DFT results

| Compound | Symmetry | Theory | Remark | Result | observed |
|---|---|---|---|---|---|
| Ra2EuBiO6 | C2/m | DFT-r2SCAN | - | hole mass 20° off the bc-plane normal 1.4 m0; hole effective mass along b 2.7 m0; m*_h (15° off [10−1]) 3.2 m0 | - |
| BaTiGeO5 | C2/c | DFT-r2SCAN | elastically unstable | density ρ 5.15 g/cm3 | - |
| PdRh3Te6 | R3 | DFT-r2SCAN | - | average imaginary part of the interband relative permittivity (800–2500 nm) 31 | - |
| Nb3MoGa2C2 | P3m1 | DFT-r2SCAN | - | spectral position of the reflectivity minimum 690 nm; reflectance at the dip 47 % | - |
| Sc4AgP | F-43m | DFT-r2SCAN | - | Sc 3d projected DOS at the Fermi level (states/eV per Sc atom) 1.05; Ag 4d projected DOS at the Fermi level (states/eV per Ag atom) 0.085; P 3p projected DOS at the Fermi level (states/eV per P atom) 0.074 | - |
| YSc2Mg | P4/mmm | DFT-r2SCAN | - | ε_2^inter(3 eV) 7.7; ε_2^inter(5 eV) 4.7 | - |
| MnP4O11 | P21/c | r²SCAN+U | - | ΔH_f -2.4 eV/atom | - |
| WTeBr9 | P21/m | r²SCAN+U+rVV10 shifted to the HSE06 gap | - | refractive index n (λ → ∞) 2.47; ε_inf 6.12; real part of the complex refractive index at 589 nm 2.60; long-wavelength Δn 0.115; 589 nm birefringence 0.270; threshold energy for direct absorption of 1 per micrometer 1.20 eV | - |
| ZnSiP | C2/m | DFT-r2SCAN | - | ΔH_f -0.2 eV/atom | - |
| Cu6AuIn | P-6m2 | DFT-r2SCAN | - | atomic volume 13 Å^3/atom | - |
| Co2RhSe4 | P-1 | DFT-r2SCAN | - | avg. Bader vol. (Co) 11.4 Å3; avg. Bader vol. (Rh) 15.4 Å3; avg. Bader vol. (Se) 21.1 Å3 | - |
| C20H32Cl2MnN4O12 | P-1 | r²SCAN+rVV10 | - | electron effective mass at 5° from the b axis 1.1 m0; electron effective mass at 7° from the a axis 3.8 m0; electron m* at 6° relative to the a–b plane normal 5.9 m0 | - |
| TiV2W2 | P21/m | DFT-r2SCAN | - | avg. Bader vol. (Ti) 10.2 Å3; avg. Bader vol. (V) 12.2 Å3; avg. Bader vol. (W) 20.1 Å3 | - |
| copper antimony disulphide | C2/c | r²SCAN+rVV10 | - | ΔH_f -0.2 eV/atom | CuSbS2 (Pnma): formation enthalpy -126.9 kJ/mol, or -0.3288 eV/atom (powder, 298 K, EMF with a Cu+ solid electrolyte) |
| Hf4GaGe7 | I-4m2 | DFT-r2SCAN | - | average imaginary part of the interband relative permittivity (800–2500 nm) 38 | - |
| CrCoNiGa | F-43m | DFT-r2SCAN | - | d_NN(Co–Ga) 2.48 Å; d_NN(Cr–Co) 2.48 Å; d_NN(Cr–Ni) 2.48 Å | - |
| dipotassium monosulfide | P63/mmc | r²SCAN+rVV10 | - | avg. Bader vol. (K) 20.9 Å3; avg. Bader vol. (S) 40.9 Å3 | - |
| Sc8NiGa3 | P63mc | DFT-r2SCAN | - | net magnetization 0.0 Bohr magnetons per atom | - |
| ordered BaMg0.2Zn0.8 | P4/mmm | DFT-r2SCAN | - | modulus of rigidity (G) 14.6 GPa; Young's modulus (Y) 35.7 GPa; Poisson coefficient 0.22; density ρ 4.56 g/cm3; B 21.3 GPa; universal anisotropy index A^U 0.25 | - |
| Ba2MgRuO6 | Fm-3m | DFT-r2SCAN | - | calculated energy gap 0.0 eV | - |
| Fr3K2AgSb2 | R-3m | r²SCAN+rVV10 shifted to the HSE06 gap | - | refractive index n (λ → ∞) 2.68; ε_inf 7.17; real part of the complex refractive index at 589 nm 3.77; long-wavelength Δn 0.279; 589 nm birefringence 0.609; threshold energy for direct absorption of 1 per micrometer 1.76 eV | - |
| BaTiTe3 | P63/mmc | r²SCAN+rVV10 | - | bare intraband plasma frequency ħω_p 2.00 eV; lowest of the three principal unscreened plasma energies 1.62 eV; lowest bulk plasmon energy 14.12 eV; solar energy absorption of an opaque layer 64 %; daylight transmittance of a 10 nm film 48 %; energy width ΔE of the hyperbolic window 0.00 eV | - |
| AcPt2Pb | Pmma | DFT-r2SCAN | - | lightness (L*) 78; a* value 4; CIELAB yellow-blue coordinate b* 6; C* (CIELAB color) 7 | - |
| C9H13N5O5 | P21 | r²SCAN+rVV10 | - | electron effective mass for density of states calculations 17 m0; effective density of states in the conduction band at 300 K 1.7e+21 cm^-3; splitting between the lowest and second-lowest conduction bands 0.00 eV; hole effective mass 27 m0; m_h* (DOS) 17 m0; effective density of states at the valence band edge at 300 K 1.7e+21 cm^-3 | - |